{"formula": "rock-salt YN", "sg": "Fm-3m", "case": "Ru substituting for Y, 25% Ru", "xc": "GGA-PBEsol", "net spin moment of the cell [μB]": 1, "largest spin moment on one atom [μB]": 0.534}
{"formula": "SrLa2AlO", "sg": "P2/m", "case": "Cl substituting for O, 1 in 6", "xc": "SG4", "density of states within about 0.4 eV of the Fermi level [states/eV per atom]": 0.611}
{"formula": "AsP", "case": "point defect Ge(As) in a sheet, 1 of 24 replaced", "xc": "DFT-LDA", "calculated widest gap near the Fermi level [eV]": 1.093, "calculated gap between filled and empty levels [eV]": 0.000}
{"formula": "AlC3Hf2Ta2", "sg": "P63/mmc, #194", "xc": "HSE06 hybrid DFT", "elastic constant C33 [GPa]": 400.1, "elastic constant C44 [GPa]": 175.4, "Poisson's ratio (Hill average)": 0.194}
{"formula": "CdPb3S4", "sg": "Pm-3m, #221", "xc": "r2SCAN meta-GGA", "density of states within about 0.4 eV of the Fermi level [states/eV per atom]": 0.107}
{"formula": "Fe4MoTa", "sg": "P-3m1, #164", "case": "(10-10) surface plane, film 12.1 angstroms in thickness", "xc": "PET-OMat-S (machine-learned potential)", "surface energy [J/m²]": 2.76}
{"formula": "Zn3Al", "sg": "I4/mmm", "case": "Ge substituting for Al, 1 in 8", "xc": "SevenNet-l3i5 (machine-learned potential)", "substitution energy [eV]": 0.45}
{"formula": "Pt3S3Se5Ti", "sg": "Cm, #8", "case": "neutral point defect S(Se) (site 2 of 5), 24-atom supercell, elemental reference states", "xc": "r2SCAN+D3(BJ)-ATM+SOC", "remark": "doubtful: it includes the strain energy of another functional's geometry", "formation energy [eV]": -0.18}
{"formula": "C2GaTi4", "sg": "Cmcm, #63", "case": "neutral point defect v(Ti) (14-fold site), supercell of 42 atoms", "xc": "r2SCAN meta-GGA", "largest shift of a host atom [Å]": 0.263}
{"formula": "HfNi2Si2", "sg": "I4/mmm", "case": "Ru substituting for Hf, 1 in 5", "xc": "DFT-LDA", "density of states within about 0.4 eV of the Fermi level [states/eV per atom]": 0.523}
{"formula": "AuCoCuSn3", "sg": "P-3m1, #164", "xc": "PET-OMat-S (machine-learned potential)", "bulk modulus [GPa]": 87}
{"formula": "B2NiRh3", "sg": "C2/m, #12", "case": "(100) surface plane, film 16.4 angstroms in thickness", "xc": "GGA-PBEsol", "work function [eV]": 4.92}
{"formula": "AgCaSr", "sg": "C2/m, #12", "case": "(001) surface plane, film 21.7 angstroms in thickness", "xc": "GGA-PBEsol", "work function [eV]": 2.76}
{"formula": "AgAuBaGe2", "sg": "I-4m2, #119", "case": "(100) surface plane, film 9.1 angstroms in thickness", "xc": "r2SCAN meta-GGA", "mean distance to the nearest neighbour [Å]": 2.743, "distance between the film's outermost nuclei [Å]": 7.241, "shortest distance between two atoms [Å]": 2.486}
{"formula": "CaRuFeSi2", "sg": "I-4m2", "xc": "GGA-PBEsol", "density of states within about 0.4 eV of the Fermi level [states/eV per atom]": 0.765}
{"formula": "MnRhP", "sg": "P-62m", "case": "As substituting for P (next to 3 Mn and 6 Rh), 1 in 9", "xc": "GGA-PBEsol", "density of states within about 0.4 eV of the Fermi level [states/eV per atom]": 0.521, "spin polarisation near the Fermi level [%]": -46.02, "net spin moment of the cell [μB]": 27.77, "largest spin moment on one atom [μB]": 3.143}
{"formula": "Ga2InNi2", "case": "(10-10)-cut slab, around 11 Å in thickness, indices relative to the ordered structure's axes, outermost Ga exchanged for Al", "xc": "DFT-LDA", "density of states within about 0.2 eV of the Fermi level [states/eV per atom]": 0.479}
{"formula": "As4Cu3La2Pd", "sg": "P-4m2, #115", "case": "point defect Ba(La), 1 of 8 replaced", "xc": "r2SCAN meta-GGA", "lattice constant a [Å]": 4.378, "lattice constant c [Å]": 9.849, "mean distance from the doped site to its 18 nearest neighbours [Å]": 3.387, "change in volume per atom [%]": 0.945}
{"formula": "CdO4Zn3", "sg": "I-42m, #121", "xc": "r2SCAN meta-GGA", "calculated smallest direct gap [eV]": 0.707, "experiment": "CdO4Zn3 (alloy, P63mc): band gap = 2.46 eV (film, near-band-edge luminescence)"}
{"formula": "Cl6LiNa2Tl", "sg": "R3, #146", "case": "neutral point defect Na(Tl), 40-atom supercell, elemental reference states", "xc": "optB88-vdW", "remark": "doubtful: it includes the strain energy of another functional's geometry", "formation energy [eV]": 1.07}
{"formula": "V (vanadium metal)", "case": "(111)-cut slab, ~8 Å thick, outermost V replaced by Ta", "xc": "GGA-PBEsol", "mean distance to the nearest neighbour [Å]": 2.489, "height between the outermost atoms [Å]": 6.668, "distance from a replaced site to the nearest atom of the rest of the film [Å]": 2.518}
{"formula": "ScSbSe2Te", "case": "neutral Te vacancy (next to 3 Sb) in a sheet, 30-atom cell, from the pure elements", "xc": "r2SCAN meta-GGA", "formation energy [eV]": 1.60}
{"formula": "Ba2SrAg", "sg": "Pnma", "xc": "DFT-LDA", "density of states within about 0.4 eV of the Fermi level [states/eV per atom]": 1.209}
{"formula": "FeNi5Pt6", "sg": "Cmmm, #65", "case": "neutral point defect v(Pt) (next to 2 Fe, 6 Ni and 4 Pt), supercell of 36 atoms", "xc": "r2SCAN+rVV10", "density of states within about 0.4 eV of the Fermi level [states/eV per atom]": 0.818, "spin polarisation near the Fermi level [%]": -53.21, "net spin moment of the cell [μB]": 30.09, "largest spin moment on one atom [μB]": 3.469}
{"formula": "Si4TiV", "sg": "F222, #22", "case": "(110) surface plane, film 8.1 angstroms in thickness", "xc": "rMS-RPBEl", "remark": "doubtful: it includes the strain energy of another functional's geometry", "surface energy [J/m²]": 2.43}
{"formula": "Ni2B", "sg": "I4/mcm", "xc": "HSE06 hybrid DFT", "calculated band gap [eV]": 0.00, "experiment": "band gap = 0 eV (metallic, no gap)"}
{"formula": "InSc6Zn", "sg": "P4/mmm, #123", "case": "neutral point defect B(i), supercell of 32 atoms", "xc": "GAM", "remark": "doubtful: the cell, or its vacuum, may be too small for this result", "density of states within about 0.4 eV of the Fermi level [states/eV per atom]": 1.217}
{"formula": "As3Ga6N2Sb", "sg": "Pmm2, #25", "xc": "GGA-PBEsol", "formation energy [eV per atom]": -0.15}
{"formula": "BaFe2O8P2", "sg": "R-3, #148", "xc": "MS-B86bl", "largest spin moment on one atom [μB]": 3.645, "experiment": "ordered moment = 5 μB (for Fe, powder neutron diffraction)"}
{"formula": "AgHS", "sg": "C2/m, #12", "case": "neutral point defect v(H), supercell of 24 atoms", "xc": "HSE06 hybrid DFT", "calculated widest gap near the Fermi level [eV]": 1.594, "calculated gap between filled and empty levels [eV]": 0.000}
{"formula": "AuIn5Pd6", "sg": "Immm, #71", "xc": "PET-MAD-S 1.6 (machine-learned potential)", "formation energy [eV per atom]": -0.54}
{"formula": "O8TiZr3", "sg": "P-43m, #215", "case": "point defect Hf(Ti), 1 of 4 replaced", "xc": "HSE06 hybrid DFT", "calculated widest gap near the Fermi level [eV]": 5.264, "calculated gap between filled and empty levels [eV]": 5.264}